Formula & Space group & Functional & Atomic volume [Å^3/atom] & observed \\
\hline
CsPbBr$_3$ (cesium lead bromide) & R$\bar{3}$c & r²SCAN+rVV10 & 39.7 & CsPbBr3 (Pnma): volume 39.66 Å³/atom (293 K, diffraction) \\
Ir$_3$Rh$_3$TaV$_2$Zn$_3$ & Imm2 & r2SCAN & 13.9 & - \\
YHf$_2$Ir$_2$ intermetallic & Fmmm & HSE06 & 21.7 & - \\
Sr$_2$Mg$_3$O$_5$ (strontium magnesium oxide) & Immm & r2SCAN & 12.9 & - \\